Computed values

* orthorhombic CuCoSi2 (space group Pmc21): PBE electronic density of states near the Fermi level (within about 0.2 eV) 0.300 states/eV per atom
* cubic Mn3Ge (space group Pm-3n), +2% uniaxial strain along [001]: PBEsol electronic density of states near the Fermi level (within about 0.2 eV) 1.430 states/eV per atom, degree of spin polarisation around EF 41.17 %, highest spin moment of any atom 0.968 μ_B, elastic strain energy 3.263 meV atom⁻¹, axial stress under uniaxial loading (tensile positive) 4.527 GPa; vs measured: Mn3Ge (P63/mmc): ordered moment = 2.2 μB (for Mn, give or take 0.1, at 10 K, by polarised neutron diffraction, on a single crystal)
* hexagonal ordered In0.5Ga0.5S (space group P-6m2): GW (G0W0@PBE) calculated minimum direct band gap 1.939 eV
* TiWCN (space group P3m1): rSCAN total magnetic moment per atom 0.24 Bohr magnetons per atom
* rhombohedral Ga5In2As7 (space group R3m), +1% biaxial strain in the (0001) plane: LDA average volume per atom 24.1 Å3/atom
* orthorhombic Al2WTi (space group Pmmm): EAM (force field) B0 116 GPa
* cubic CdAgMg2 (space group Fm-3m): PBEsol electronic density of states near the Fermi level (within about 0.2 eV) 0.275 states/eV per atom, Fermi velocity averaged over the Fermi surface 12.62 10⁵ m/s
* half-Heusler MgLiP: PBE electron band mass 0.32 m0